{"compound": "tetragonal CsKMgTe2", "space_group": "P-4m2, tetragonal", "method": "PET-OMAD-S (machine-learned potential)", "remark": "without LO-TO splitting", "maximum zone-center phonon frequency (no LO-TO splitting) [cm⁻¹]": 229}
{"compound": "trigonal Se", "space_group": "P3221", "system": "at 6 GPa", "method": "PET-MAD-S 1.6+D3(BJ) (machine-learned potential)", "remark": "without LO-TO splitting", "maximum zone-center phonon frequency (no LO-TO splitting) [cm⁻¹]": 219, "observed": "Se (chain-structured selenium, P3121) at ambient pressure: highest zone-centre phonon 236 cm⁻¹ (powder, Raman spectroscopy)"}
{"compound": "rhombohedral ordered Mg0.5Hg0.5S", "space_group": "R3m, rhombohedral", "system": "-1.6% axial strain in the [11-20] direction", "method": "PBE+D3", "remark": "without LO-TO splitting", "maximum zone-center phonon frequency (no LO-TO splitting) [cm⁻¹]": 346}
{"compound": "rock-salt titanium mononitride", "space_group": "Fm-3m, cubic", "method": "PW91", "remark": "without LO-TO splitting", "maximum zone-center phonon frequency (no LO-TO splitting) [cm⁻¹]": 505}
{"compound": "rhombohedral Nd2Li3Ag", "space_group": "R-3m, rhombohedral", "method": "MACE-MPA-0 (machine-learned potential)", "remark": "without LO-TO splitting", "maximum zone-center phonon frequency (no LO-TO splitting) [cm⁻¹]": 367}
{"compound": "monoclinic FeWSn2", "space_group": "P2_1, monoclinic", "method": "PET-OMat-S (machine-learned potential)", "remark": "without LO-TO splitting", "maximum zone-center phonon frequency (no LO-TO splitting) [cm⁻¹]": 219}
{"compound": "rhombohedral zinc germanium dinitride", "space_group": "R3m, rhombohedral", "system": "at a pressure of 10 GPa", "method": "PBEsol", "remark": "without LO-TO splitting", "maximum zone-center phonon frequency (no LO-TO splitting) [cm⁻¹]": 812, "observed": "ZnGeN2 (Pna21) at ambient pressure: highest zone-centre phonon 785.9 cm⁻¹ (single crystal, polarized micro-Raman)"}
{"compound": "RePtSb", "space_group": "F-43m", "system": "on the lattice of MnPtSb", "method": "SevenNet-0 (machine-learned potential)", "remark": "without LO-TO splitting", "maximum zone-center phonon frequency (no LO-TO splitting) [cm⁻¹]": 144}
{"compound": "2H-elemental silver", "method": "MACE-MPA-0 (machine-learned potential)", "remark": "without LO-TO splitting", "maximum zone-center phonon frequency (no LO-TO splitting) [cm⁻¹]": 146}
{"compound": "rock-salt zirconium mononitride", "space_group": "Fm-3m, cubic", "method": "PBE", "remark": "without LO-TO splitting", "maximum zone-center phonon frequency (no LO-TO splitting) [cm⁻¹]": 477}
{"compound": "trigonal GaAl2Bi3", "space_group": "P3m1, trigonal", "method": "PBEsol", "remark": "without LO-TO splitting", "maximum zone-center phonon frequency (no LO-TO splitting) [cm⁻¹]": 291}
{"compound": "hexagonal Ni6MoSi6", "space_group": "P6/mmm, hexagonal", "system": "+2.4% (0001) biaxial strain", "method": "MACE-MPA-0 (machine-learned potential)", "remark": "without LO-TO splitting", "maximum zone-center phonon frequency (no LO-TO splitting) [cm⁻¹]": 421}